First-principles data

Within rVV10, monoclinic TaWSe3S in Pm, no. 6 is found to have a bulk modulus B_0 of 51 GPa.
rhombohedral LuSc3O6 in R3, no. 146 was studied in r²SCAN+rVV10, where its calculated E_g^dir equals 4.907 eV.
tetragonal NaCa2AsO in P4/mmm, no. 123 (keeping the NaCa2SbO lattice) was studied in PBEsol+D3(BJ), where its calculated E_g^dir equals 0.994 eV.
SnSi7 in P-4m2 was studied in r2SCAN, where its volume per atom equals 21.7 A^3/atom.
hexagonal TaRhCo in P6_3/mmc, no. 194 (biaxially strained by +3% in the (0001) plane, cell otherwise fixed) was studied in MGGAC, where its electronic density of states near the Fermi level (within about 0.2 eV) equals 1.020 states/eV per atom.
Within PBEsol, Ca2HfS4 in I4/mmm is found to have a ρ of 3.864 g/cm3, a mean nearest-neighbour (NN) spacing of 2.503 Å, a unit-cell parameter a of 4.838 Å, a lattice constant c of 14.21 Å and an average distance from the Ca site to its 9 nearest neighbors of 3.218 Å.
Within r²SCAN+D3(BJ)-ATM, orthorhombic Li2H4O2BrI in Pmm2, no. 25 is found to have a volume per atom of 13.9 A^3/atom.
Within r2SCAN, trigonal TiTaHfRu3 in P3m1, no. 156 is found to have a basal-plane ρ_e-ph at 300 K of 25.96 μΩ·cm, a c-axis electron-phonon resistivity at 300 K of 21.68 μΩ·cm, an EPC constant λ of 0.396 and an electron mean free path at 300 K of 9.550 nm.
orthorhombic PtIr in Pmmn, no. 59 was studied in PET-OMAD-S (machine-learned potential), where its bulk modulus B_0 equals 301 GPa. Experiment gives Ir0.5Pt0.5 (fcc solid solution, Fm-3m) a bulk modulus of 321 GPa (300 K, synchrotron XRD in diamond anvil cell).
monoclinic BaLaTeS in C2/m, no. 12 was studied in vdW-DF3-opt2, where its volume per atom equals 32.4 A^3/atom.
Within r2SCAN, tetragonal Li2GaBSe4 in I-4, no. 82 (remark: without LO-TO splitting) is found to have a highest-frequency Γ mode without LO–TO splitting of 558 1/cm.
Within r2SCAN, monoclinic Zr3Ti6CN2 in C2/m, no. 12 is found to have an electronic density of states near the Fermi level (within about 0.4 eV) of 0.654 states/eV per atom.
cubic Mg2GeO4 in Fd-3m, no. 227 was studied in r2SCAN, where its volume per atom equals 10.0 A^3/atom. Experiment gives Mg2GeO4 (Fd-3m) a volume of 10.01 Å³/atom (diffraction).
Within r²SCAN+D4, tetragonal In5P3Sb2 in I-4m2, no. 119 is found to have a volume per atom of 29.0 A^3/atom.
Within MACE-MPA-0 (machine-learned potential), triclinic GaPOSe3 in P1, no. 1 is found to have a VRH shear modulus G of 12.71 GPa, an E_Hill of 32.04 GPa, a Γ-point frequency of the computational cell's topmost phonon branch of 894.0 1/cm, a Poisson's ratio from the Hill-averaged bulk and shear moduli of 0.260, a polycrystalline longitudinal elastic wave velocity v_l of 3.186 km/s and a transverse wave speed c_T in a polycrystalline solid of 1.814 km/s.
orthorhombic YNi4Si in Cmmm, no. 65 was studied in HSE06, where its electronic density of states near the Fermi level (within about 0.2 eV) equals 0.431 states/eV per atom.